First-principles data

| Compound | Space group | System | Functional | Remark | Calculated energy gap [eV] | expt. |
|---|---|---|---|---|---|---|
| HAlO2 | No. 36 | - | HSE06@PBE | - | 7.22 | - |
| FeNiGe2O6 | R-3 | - | LDA | not the ground state | 0.00 | - |
| strontium zincate (SrZnO2) | No. 62 | - | PBE0@PBE | - | 4.64 | SrZnO2 (Pnma): band gap 3.95 eV (nanostructure, optical absorption edge) |
| CaHF | F-43m | - | TPSS | - | 5.20 | - |
| alpha-lead monoxide | - | -1% equibiaxial strain in (001) | r2SCAN+D3(BJ) | - | 1.45 | unstrained PbO (litharge (α, tetragonal), P4/nmm): band gap 1.9 eV |
| rutile hafnium dioxide | - | - | revTPSS | - | 4.02 | HfO2 (phase not stated): band gap 5.5 eV (bulk) |
| MgPbGe2N4 | No. 8 | - | HSE06@PBE | doubtful: the k-points may have missed a band edge, or a crossing of bands | 2.17 | - |
| WMoO6 | No. 123 | at p = 3 GPa | HSE06@PBE | - | 1.79 | - |
| Sr2TiZrO6 | P4/mmm | - | r2SCANh | - | 3.59 | - |
| AuCuAl4 | No. 66 | +2.4% strain applied along the [100] axis | PBE | - | 0.00 | - |
| Al3PAs2 | No. 44 | - | LDA | - | 1.29 | - |
| HfTa2Nb4N7 | No. 8 | +1% equibiaxial strain in (001) | vdW-DF-C09 | - | 0.00 | - |